Simulation summary

## AlO3Y (P3m1, no. 156)
revPBE results
remark: doubtful: it relaxed to a cell whose proportions differ from the given one's by over 8%; without LO-TO splitting
maximum zone-center phonon frequency (no LO-TO splitting): 781 cm^-1

## FeHfLa2S6 (Fm-3m, no. 225)
SevenNet-0 (machine-learned potential) results
remark: without LO-TO splitting
maximum zone-center phonon frequency (no LO-TO splitting): 459 cm^-1

## KMgN2Sc (P-4m2, no. 115)
r²SCAN results
remark: without LO-TO splitting
maximum zone-center phonon frequency (no LO-TO splitting): 507 cm^-1

## AgHgI2 (P3m1, no. 156)
GGA-PBEsol results
remark: without LO-TO splitting
maximum zone-center phonon frequency (no LO-TO splitting): 120 cm^-1

## ferroelectric NNaO2
GGA-PBEsol results
remark: without LO-TO splitting
maximum zone-center phonon frequency (no LO-TO splitting): 1343 cm^-1
lab value: highest zone-centre phonon 1327 cm⁻¹ (powder, Raman)

## Mo2Se3Te (P3m1)
PET-OMAD-S+D3(BJ) (machine-learned potential) results
remark: without LO-TO splitting
maximum zone-center phonon frequency (no LO-TO splitting): 349 cm^-1

## calcite-type BO3Sc, at 3 GPa
GGA-PBE results
remark: without LO-TO splitting
maximum zone-center phonon frequency (no LO-TO splitting): 1205 cm^-1

## MoO6W (P4/mmm, no. 123)
PET-MAD-S 1.6 (machine-learned potential) results
remark: without LO-TO splitting
maximum zone-center phonon frequency (no LO-TO splitting): 891 cm^-1

## NbS8W3 (P-6m2, no. 187)
GFN1-xTB (tight binding) results
remark: without LO-TO splitting
maximum zone-center phonon frequency (no LO-TO splitting): 446 cm^-1

## AlGaN8Y6 (C2/m, no. 12)
PET-MAD-S 1.6+D3(BJ) (machine-learned potential) results
remark: without LO-TO splitting
maximum zone-center phonon frequency (no LO-TO splitting): 625 cm^-1

## Fe4Mn3Ni (C2/m, no. 12)
MEAM (force field) results
remark: without LO-TO splitting
maximum zone-center phonon frequency (no LO-TO splitting): 287 cm^-1

## GaTe2Tl (I4/mcm, no. 140), -4.5% uniaxial strain along [001], other dimensions held
GGA-PBEsol results
remark: without LO-TO splitting
maximum zone-center phonon frequency (no LO-TO splitting): 228 cm^-1

## CuCoAl2 (P4/mmm)
DFT-LDA results
remark: without LO-TO splitting
maximum zone-center phonon frequency (no LO-TO splitting): 374 cm^-1

## BiSSbTe2, free-standing 2D crystal
r²SCAN results
remark: without LO-TO splitting
maximum zone-center phonon frequency (no LO-TO splitting): 230 cm^-1

## AlAs2Ga2P (P3m1, no. 156)
PET-OMat-S (machine-learned potential) results
remark: without LO-TO splitting
maximum zone-center phonon frequency (no LO-TO splitting): 414 cm^-1

## HfO8Si2Sn (I-4m2, no. 119)
GGA-PBE results
remark: without LO-TO splitting
maximum zone-center phonon frequency (no LO-TO splitting): 964 cm^-1